## ordered In0.5Al0.5Sb (Pna21)
r2SCAN+rVV10 results
lowest optical phonon frequency at Γ: 37 cm^-1
highest Γ-point phonon frequency including LO–TO splitting: 320 cm^-1
inverse effective dielectric constant (1/ε∞ − 1/ε_0): 0.0110

## tetragonal MgH2
r²SCAN results
magnetization M: 0.00 μ_B/atom

## CaAlNbO5 (Cc)
HSE results
computed minimum direct band gap: 4.90 eV
computed E_gap with SO coupling: 4.85 eV

## YTiTaO6 (P21/c)
r2SCANh results
volume per atom: 11.7 Å3/atom

## Cs3BiSe3 (P213)
r2SCAN+rVV10 results
G-modulus: 6 GPa
Young's modulus: 15 GPa

## K2MgSb (P4/nmm)
r2SCAN, for the best-conducting or the mean polarisation results
photon energy at which the interband ε2 reaches 1 for the best-conducting or the mean polarization: 1.60 eV
energy of the first plasmon for the polarisation of highest conductivity or averaged over polarisations: 1.07 eV

## Ti4GaN2 (Cmcm)
r²SCAN results
volume per atom: 12.3 Å3/atom

## K2SiS4 (P-1)
r2SCAN, from the elastic constants results
vL (polycrystal): 3.91 km s⁻¹
polycrystalline transverse sound velocity: 2.18 km s⁻¹
elastic Debye temperature: 240 K

## Y2Cu3Zn8Al6 (R-3m), (01-12) surface plane
r²SCAN results
specific surface energy: 1.33 J/m²

## YScZrB6 (P6mm), (11-26) surface
r²SCAN results
specific surface energy: 2.60 J/m²

## 3R-AgAlO2, carriers: electrons
a model fitted to full electron-phonon transport (PBEsol, on bands fitted to HSE06's) results
peak directionally averaged thermoelectric power factor for electrons, predicted by a model fit to full matrix elements: 8.3 μW/(cm K²)

## BaB2C8 (Amm2)
HSE results
computed minimum direct band gap: 0.27 eV
volumetric mass density: 2.86 g/cm³
ΔE vs. competing phases: 12 meV/atom

## AcSeS (Pnma), (201) surface
r²SCAN results
specific surface energy: 0.55 J/m²

## SrMn(CO3)2 (P-31c)
r2SCAN+U results
volumetric mass density: 3.58 g/cm³
ΔE vs. competing phases: 21 meV/atom

## GeBr2 (R-3m), (0001) surface
r2SCAN+D4 results
specific surface energy: 0.08 J/m²

## Re4CN (P-6m2), gap: HSE06, wavelength: 365, period: 100, width: 30, height: 150
an index that was given by hand results
remark: a lower bound, with an index that was given by hand
extinction ratio of the wire grid at 365 nm: 67.6 dB

## TiV2 (P-3m1)
r2SCAN+rVV10 results
bulk modulus K: 122 GPa

## chalcopyrite CuInTe2
HSE06+D3 results
volume per atom: 29.0 Å3/atom
measured: volume = 29.33 Å³/atom (diffraction)

## LaSc3Te6 (C2/m), temperature: 900, bands: hse06, carriers: electrons, doping: 19
AMSET without the carriers' screening of phonons (r2SCAN's bands fitted to HSE06's, with spin-orbit coupling) results
thermoelectric power from AMSET for 10¹⁹ electrons/cm³ at 900 K: -441 μV/K
peak n-type thermoelectric power factor S²σ at 900 K from AMSET: 15.7 μW/(cm K²)
maximum n-type power factor along the best axis at 900 K (AMSET): 20.2 μW/(cm K²)
thermoelectric power factor (PF) anisotropy ratio, best/worst axis, with electron doping optimised for the best axis (AMSET, T = 900 K): 2.0
ZT at optimal n-type doping (T = 900 K, assumed κL): 0.89

## alpha-CoV2O6 (C2/m)
r2SCAN+U results
volumetric mass density: 4.24 g/cm³
ΔE vs. competing phases: -4 meV/atom

## Ni5CoS4 (C2), (1 1 -1) surface plane, no spin
GGA-PBEsol results
specific surface energy: 0.97 J/m²

## Zr8Tc (R-3)
r²SCAN results
volume per atom: 22.1 Å3/atom

## Bi2W2O9 (Pbcn)
Boltzmann equation in r2SCAN results
relative coherence contribution to the lattice thermal conductivity at 300 K (BTE, r2SCAN): 31.00 %
average relative linewidth ⟨Γ/ω⟩ at 300 K from the r2SCAN phonon Boltzmann equation: 3.40 %

## W5Ir2B14 (P21/m)
r²SCAN results
magnetization M: 0.00 μ_B/atom

## VSi2N4 (P63/mmc), temperature: 300
Boltzmann equation in r2SCAN+rVV10 results
remark: without scattering by spins
r2SCAN BTE lattice thermal conductivity at 300 K, averaged over x, y and z: 129.44 W/(m K)
smallest principal value of the lattice thermal conductivity tensor at 300 K from r²SCAN with van der Waals interactions: 9.60 W/(m K)
ratio of κL in the most conductive direction to that in the least conductive at 300 K (Boltzmann transport, r²SCAN): 19.72

## Tl2SiTe3 (Pnma)
r2SCAN+rVV10 results
G-modulus: 10 GPa
Young's modulus: 27 GPa

## Ga4GeSe4 (Pa-3)
HSEsol results
magnetization M: 0.00 μ_B/atom

## Gd3ScO6 (Cmc21)
r²SCAN results
volumetric mass density: 7.23 g/cm³
ΔE vs. competing phases: 58 meV/atom
cohesive energy (E_coh): 7.02 eV/atom

## Mg3VO2N2 (R-3m)
r²SCAN results
minimum ħω_p over polarizations: 0.02 eV
intermediate principal plasma energy normalized to the largest: 1
integrated solar absorptance A_sol of an optically flat surface: 72 %
light transmittance τv of a layer of thickness 200 nm under daylight illumination: 17 %
−ε1/ε2 at 555 nm: 0.00
R(555 nm): 18 %

## AuSbTe3 (R-3m)
r2SCAN+D4 results
formation energy: -0.05 eV/atom

## La4Al3O10 (I4/mmm)
r²SCAN results
volumetric mass density: 6.68 g/cm³
ΔE vs. competing phases: 46 meV/atom
cohesive energy (E_coh): 6.75 eV/atom
density of states at the Fermi level: 0.14 per eV per atom

## MgGaTeI2 (R3m)
r2SCAN+rVV10 results
volumetric mass density: 4.83 g/cm³
ΔE vs. competing phases: 4 meV/atom
cohesive energy (E_coh): 2.95 eV/atom